According to r²SCAN, 10H-ZnS (P63mc) (remark: without LO-TO splitting) has a maximum zone-center phonon frequency (no LO-TO splitting) of 342 cm⁻¹. Measurements on ZnS (F-43m) find a highest zone-centre phonon of 277 cm⁻¹ (Raman scattering at room temperature).